YSc$_2$N$_3$ (Immm) (+0.5% [100] uniaxial strain) was studied in PBEsol, where its strain energy equals 0.294 meV atom⁻¹ and its axial stress under uniaxial loading (tensile positive) equals 1.739 GPa.
Within PBE, NbTa$_2$Si$_6$ (C2/m) is found to have a formation energy of -0.42 eV/atom.
Within PBEsol, CrTiCN (Cm) (+3% biaxial strain in the (001) plane, other dimensions held) is found to have a mean NN distance of 2.096 Å, a shortest Cr–X distance (X in the first shell) of 2.068 Å and a maximum first-shell bond length around chromium of 2.147 Å.
Within PBE+D3(BJ), CuZnO2 (P-4m2) (remark: doubtful: it includes the strain energy of another functional's geometry) is found to have a formation energy of -0.86 eV/atom.
Within r2SCAN, SrCoC$_2$O$_6$ (C2/m) is found to have a maximum spin magnetic moment on a single atom of 2.710 μB.
Within rSCAN, ZrVN$_2$ (R-3m) is found to have an electronic DOS in a window of about ±0.2 eV centered on the Fermi energy of 0.485 states/eV per atom and a Fermi velocity averaged over the Fermi surface of 4.306 10⁵ m/s.
InAl$_5$N$_5$P (P3m1) was studied in r2SCAN, where its volume per atom equals 12.6 Å³/atom.
Within LDA, Zn$_3$SSe$_2$ (P-3m1) is found to have a volume per atom of 17.1 Å³/atom.
Within PBEsol, a two-dimensional (2D) nanosheet of In$_6$TeSe$_3$S$_2$ (remark: doubtful) is found to have an IP of 6.13 eV.
When unstrained BaZrO3 (perovskite, Pm-3m) is measured, the band gap is 5.0 eV (powder, optical spectroscopy). Within HSE06@PBE, cubic BaZrO3 (Pm-3m) (+1% uniaxial strain along [111]) is found to have a calculated band gap of 5.00 eV.
Within EAM (force field), AuCu$_2$Ti (F-43m) is found to have a C11 of 92.82 GPa, a C12 of 110.7 GPa and a C44 of 55.58 GPa.
Li$_2$PbMgP$_2$O$_8$ (P-3) was studied in PBE, where its incompressibility equals 90 GPa.
In2SnSiO7 (Cm) was studied in SevenNet-l3i5 (machine-learned potential) (remark: without LO-TO splitting), where its top zone-centre optical mode equals 1012 cm-1.
Within PBEsol, BaHg$_2$Si$_2$Se$_7$ (Pc) (+3% biaxial strain parallel to (001)) (remark: doubtful) is found to have a hole conductivity effective mass (directional harmonic mean) of 1.087 m₀.
Measurements on ScBO3 (R-3c) find a volume of 9.93 Å³/atom (diffraction). calcite-type ScBO3 (R-3c) was studied in PBE, where its volume per atom equals 10.2 Å³/atom.
Within PBE, a two-dimensional (2D) nanosheet of CaI$_2$ (remark: without LO-TO splitting) is found to have a top zone-centre optical mode of 224 cm-1.
Experiment gives unstrained Zr3Sn (Pm-3n) a volume of 22.31 Å³/atom (diffraction). Within SevenNet-0 (machine-learned potential), Zr$_3$Sn (Fm-3m) (+4.5% [111] uniaxial strain) is found to have a volume per atom of 22.5 Å³/atom.
Ag$_3$CuIn$_8$ (C222) (under biaxial strain of -4.5% in the (001) plane, other dimensions fixed) was studied in r2SCAN, where its mean NN distance equals 2.768 Å, its shortest In–X distance (X in the first shell) equals 2.808 Å and its maximum first-shell bond length around indium equals 3.789 Å.
ordered Ga$_4$Sn$_{0.5}$Ge$_{0.5}$O$_8$ (P-1) (under biaxial strain of -3% in the (010) plane, other dimensions fixed) was studied in SCAN, where its electron effective mass m* equals 0.29 m₀.
Within LDA, ZrGe$_3$O$_8$ (C222) (lattice fixed to that of ZrTi$_3$O$_8$) is found to have a calculated band gap of 1.76 eV.
Within PBE+D3(BJ), ordered InAs$_{0.5}$Sb$_{0.5}$ (P-4m2) is found to have an incompressibility of 47 GPa.
Within MACE-MPA-0 (machine-learned potential), EuPtAlGe2 (Imm2) (remark: without LO-TO splitting) is found to have a top zone-centre optical mode of 300 cm-1.
Sr$_2$TaVO$_7$ (Cmcm) was studied in PBE+U, where its maximum spin magnetic moment on a single atom equals 0.000 μB.
When HfO2 (phase not stated) is measured, the band gap is 5.9 eV. Within PBEsol, t-HfO$_2$ is found to have a calculated band gap of 4.56 eV.
KMgYN$_2$ (P-4m2) (P = 1 GPa) was studied in PBEsol, where its volume per atom equals 20.7 Å³/atom.
Within PW91, HfRuSi$_4$ (Amm2) (P = 4 GPa) (remark: doubtful) is found to have an electronic DOS in a window of about ±0.2 eV centered on the Fermi energy of 0.132 states/eV per atom.
When Cd0.5Zn0.5Se (alloy, F-43m) is measured, the band gap is 2.1 eV (experimental value quoted from Adachi's 2009 compilation). ordered Cd$_{0.5}$Zn$_{0.5}$Se (R3m) was studied in r²SCAN+D4, where its calculated minimum direct energy gap equals 1.215 eV.
Within RPBE, SnC (P6$_3$mc) is found to have a volume per atom of 17.1 Å³/atom.
FeTaS$_2$Te$_2$ (P-6m2) was studied in rev-vdW-DF2, where its calculated band gap equals 0.00 eV.
Within PBEsol, Ga6P5As (P3m1) is found to have a calculated minimum direct energy gap of 1.260 eV.
Within LDA, Mo1 Na2 O6 Ti1 (P4/mmm, No. 123) is found to have a calculated band gap of 0.00 eV.
Within GW (G0W0 from PBE), ordered Hf$_{0.5}$Zr$_{0.5}$O$_2$ (P4/mmm) is found to have a calculated band gap of 4.79 eV.